DFT results

PBEsol gives rhombohedral InGa$_{5}$P$_{6}$ (indium gallium phosphide) (space group R3, No. 146) (remark: doubtful) a low-frequency dielectric constant of 13. PET-MAD-S 1.6 (machine-learned potential) gives trigonal TlZnInCl$_{6}$ (thallium zinc indium chloride) (space group P312, No. 149) a formation enthalpy of -1.4 eV atom⁻¹. PBEsol predicts that rhombohedral ordered Ba$_{0.5}$Sr$_{0.5}$Te (space group R3m, No. 160) has a hole effective mass m$_{h}$* harmonically averaged over directions of 0.338 m_e, a Voigt–Reuss–Hill shear modulus of 17.50 GPa, an E$_{Hill}$ of 44.64 GPa, a stiffness matrix element C11 of 50.45 GPa and a stiffness matrix element C12 of 23.23 GPa. LDA gives low-pressure Mg$_{3}$BN$_{3}$ (P = 12 GPa) a calculated band gap E$_{g}$ of 1.5 eV. r2SCAN+rVV10 predicts that tetragonal LiZnAsO$_{4}$ (space group I$\bar{4}$, No. 82) (remark: doubtful: it includes the strain energy of another functional's geometry) has a formation enthalpy of -1.8 eV atom⁻¹. HSE06+D3 predicts that LiScI4 (space group P2/m) has a calculated E$_{g}$^dir of 2.614 eV. SOGGA gives cubic RbTaO$_{3}$ (rubidium tantalum oxide) (space group Pm$\bar{3}$m, No. 221) an atomic volume of 13 Å³/atom. As measured, RbTaO3 (C2/m) has a volume of 16.53 Å³/atom (diffraction). r2SCAN+D4+SOC predicts that tetragonal CuGaCl$_{4}$ (copper gallium chloride) (space group I$\bar{4}$, No. 82) (remark: doubtful: it relaxed to a cell whose proportions differ from the given one's by over 8%) has a calculated band gap E$_{g}$ of 2.4 eV. PET-OMat-S (machine-learned potential) predicts that monoclinic Sn$_{3}$STe$_{2}$ (space group Cm, No. 8) has a lowest optical phonon frequency at Γ (imaginary shown as negative) of 43.89 cm⁻¹. LDA gives LaPd2Au (space group P4/mmm) a formation enthalpy of -0.7 eV atom⁻¹. PBEsol gives tetragonal MgCdHg$_{2}$Se$_{4}$ (magnesium cadmium mercury selenide) (space group I$\bar{4}$2m, No. 121) (ε_[100] = +0.8%, uniaxial) an atomic volume of 28 Å³/atom. PBEsol predicts that Ag3AuSe2 (space group R-3m) has a calculated band gap E$_{g}$ of 1.4 eV. In experiments on Ag3AuSe2 (I4132), the band gap is 0.9 eV (powder, diffuse reflectance).